Computed values

* SbAs in C2/m: r²SCAN+rVV10 volume 27 Å³/atom; vs observed: SbAs (R-3m): volume = 25.35 Å³/atom (diffraction)